DFT results

- Cs₂KNaOI₂ [Immm, #71]: r²SCAN calculated Eg^dir 1.997 eV
- TiSe₂I₂ [C2/m, #12]: rVV10 (remark: without LO-TO splitting) highest optical phonon frequency at Γ 313 cm⁻¹
- PtPdAg₄ [Pmmm, #47]: LDA volume 15.5 Å3/atom
- Rb₄ClBr₃ [Pm3̄m, #221], +1.2% strain applied along the [110] axis: PBEsol softest optical mode frequency at q = 0 (negative if unstable) 31.61 cm⁻¹
- Na₃Cu₂AuC₆ [C2/m, #12]: r²SCAN+SOC volume 17.3 Å3/atom
- Ti₅Mo [P1̄, #2]: PBEsol mean density of states in a window of roughly ±0.2 eV centred on EF 1.245 states/eV per atom
- BaInO₆I [P312, #149]: GAM (remark: without LO-TO splitting) highest optical phonon frequency at Γ 675 cm⁻¹
- BaMnSi [P4/nmm, #129]: rVV10 elastic constant C13 16.78 GPa, elastic constant C33 36.25 GPa, elastic constant C44 6.78 GPa, largest local spin magnetic moment μ_spin 2.208 μB, Poisson's ratio νH in the Hill approximation 0.285, longitudinal acoustic velocity (polycrystalline average) 3.326 km/s
- MgPb₄S₅ [R3m, #160]: PBEsol harmonic mean of the directional hole effective masses 0.857 m₀
- AlSiP [R3m, #160], under biaxial strain of +2.25% in the (112̄0) plane: LDA strain energy per atom 11.73 meV atom⁻¹, ⟨σ∥⟩ (tension positive) 4.038 GPa
- Ag₂MgZnAs₂ [P4̄m2, #115]: GAM (remark: without LO-TO splitting) highest optical phonon frequency at Γ 194 cm⁻¹
- B2 RuAl: r²SCAN+rVV10 volume 13.2 Å3/atom; vs experimental value: volume 13.39 Å³/atom (diffraction)